Simulation summary

Crystal	Symmetry	Case	lab value	Method	Volume [Å³/atom]
Hf4ZrTa5Si6	No. 143	(0001) biaxial strain, ε = +1.2%	-	DFT (PBEsol)	17.3
CdSnO3	No. 12	under uniaxial strain of -2.4% in the [010] direction	-	r2SCAN meta-GGA	13.6
SbFeO2F2	C2/c	-1% biaxial strain in the (100) plane	unstrained SbFeO2F2 (C2/c): volume = 13.15 Å³/atom (293 K, diffraction)	SevenNet-0 (machine-learned potential)	13.6
HfSn4S10	No. 164	-	-	PBE+D3(BJ)	22.3
Be3CaO4	No. 38	-	-	SevenNet-0 (machine-learned potential)	9.8
zinc-blende GaN	No. 216	-	GaN (P63mc): volume = 11.52 Å³/atom (diffraction)	r2SCAN meta-GGA	11.4
ilmenite-type NaBiO3	-	-	volume = 14.31 Å³/atom (diffraction)	PET-MAD-S 1.6 (machine-learned potential)	14.3
Au4CuIn2Sn	No. 25	under 8 GPa pressure	-	PET-OMat-S (machine-learned potential)	18.7
HgBr2	No. 137	(001) biaxial strain, ε = -3%	unstrained HgBr2 (Cmc21): volume = 32.73 Å³/atom (diffraction)	rev-vdW-DF2	32.7
La4S5O	No. 8	-	-	SevenNet-0+D3(BJ) (machine-learned potential)	25.0
GdNiHg2Ga2	Cmcm	-	-	PBE+U	20.3
PtS	No. 131	-	volume = 18.36 Å³/atom (diffraction)	PET-MAD-S 1.6 (machine-learned potential)	18.6
rutile TiO2	P42/mnm	-3% biaxial strain in the (001) plane	unstrained TiO2 (P42/mnm): volume = 10.39 Å³/atom (diffraction)	DFT (PBE)	10.3
NiZnInSb	No. 156	(0001) biaxial strain, ε = +0.5%	-	DFT (PBEsol)	19.3
Ni2AgSn2	No. 156	-	-	SevenNet-l3i5 (machine-learned potential)	17.4
PbTiCSn	No. 25	-	-	DFT-LDA	21.2
CdZnS2	No. 156	under uniaxial strain of -1% in the [0001] direction	-	PET-OMAD-S (machine-learned potential)	21.8
Ca2Pb	No. 225	-	-	r2SCAN meta-GGA	36.5
B2 GaCo	Pm-3m	-	volume = 11.92 Å³/atom (diffraction)	MACE-MPA-0 (machine-learned potential)	12.0
Cs2HfPCl	No. 187	-	-	DFT (PBEsol)	38.4
cubic CdSe	No. 216	-	CdSe (P63mc): volume = 28.05 Å³/atom (diffraction)	PET-OMat-S (machine-learned potential)	29.9
hcp Ni	-	spin-unpolarized	Ni (Fm-3m): volume = 10.94 Å³/atom (diffraction)	DFT (PBE)	10.9
CaCoBO4	Ccc2	-	-	PBE+U	13.8
Ti3Pt3Ge2Si	C222	-	-	PET-MAD-S 1.6+D3(BJ) (machine-learned potential)	17.0
Rb2PbCdCl6	P4/mmm	-	-	PET-MAD-S 1.6 (machine-learned potential)	32.4
ScGaO3	Pm-3m	-	-	optB88-vdW	10.9
MnS2	No. 58	under uniaxial strain of +0.75% in the [100] direction	unstrained MnS2 (Pa-3): volume = 18.76 Å³/atom (diffraction)	SevenNet-l3i5 (machine-learned potential)	14.2
BaMoS3	P63/mmc	-	-	PET-OMat-S (machine-learned potential)	23.3
Bi2Sb2S3Se3	No. 160	under 1 GPa pressure	-	optB88-vdW	26.9
AgGaO2	R3m	-	AgGaO2 (Pna21): volume = 13.59 Å³/atom (293 K, diffraction)	DFT-LDA	12.9
BaNi2V2O8	No. 148	-	volume = 12.55 Å³/atom (diffraction)	CHGNet 0.3.0 (machine-learned potential)	13.4
Hf3CrC2N2	No. 99	-	-	DFT (PBE)	11.6